Pr6Mg23C (Fm-3m): calculated and measured properties

### Volume
| source | value | notes |
|---|---|---|
| DFT (r2SCAN) | 25.06 Å³/atom | calculated |
| lab | 25.36 Å³/atom | 298 K, diffraction |